First-principles data

When ordered Mg₀.₅Zn₀.₅O(010) surface [Cm] (slab thickness = 4.9 Å) is calculated with HSE06@PBE, the CBM depth below vacuum is 3.18 eV. We ran WC on 4H-silicon carbide(10-10) surface [P6₃mc] (8.1 Å slab, dangling bonds saturated with H) and found that its CBM depth below vacuum is 2.34 eV. When a 2D slab of BiSbTe₃ [R3m] (2-layer stack) is calculated with PBE+D3(BJ) (remark: doubtful), the CBM depth below vacuum is 4.33 eV. We ran LDA on a 2D slab of Sc₂BiSbSe₄Te₂ [Cm] (1-layer) (remark: doubtful) and found that its CBM depth below vacuum is 3.37 eV. We ran LDA on a 2D slab of BiInSe₃ [R3m] (1-layer) (remark: doubtful) and found that its CBM depth below vacuum is 4.92 eV. We ran LDA on ordered SnS₀.₅Se₀.₅(100) surface [Pmn2₁] (slab thickness = 8.2 Å) and found that its CBM depth below vacuum is 4.44 eV. In the lab, SrTiO3 (Pm-3m) shows an electron affinity of 3.9 eV. When tetragonal strontium titanate(100) surface [I4/mcm] (slab thickness = 11.0 Å) is calculated with GGA-PBEsol, the CBM depth below vacuum is 3.77 eV. When a neutral vacant Al site in a sheet of magnesium alanate (44-atom host supercell) is calculated with SCAN (remark: doubtful), the CBM depth below vacuum is 4.13 eV. When a 2D slab of Bi₂Sb₂SeS₃Te₂ [Pm] (2-layer stack) is calculated with PBE+D3(BJ) (remark: doubtful), the CBM depth below vacuum is 4.67 eV. Experimentally, the (110) surface of GaP (F-43m) has an electron affinity of 3.74 eV ((110) face, photoemission ionisation energy less the band gap). We ran rSCAN on zinc-blende gallium phosphide(110) surface [F-43m] (slab thickness = 3.8 Å) and found that its CBM depth below vacuum is 3.74 eV. When ordered Sn₀.₅Ge₀.₅Te(11-20) surface [R3m] (slab thickness = 4.3 Å) is calculated with GGA-PBEsol, the CBM depth below vacuum is 3.94 eV. When beta-germanium nitride(0001) surface [P6₃/m] (slab thickness = 4.7 Å) is calculated with GGA-PBE, the CBM depth below vacuum is 5.71 eV.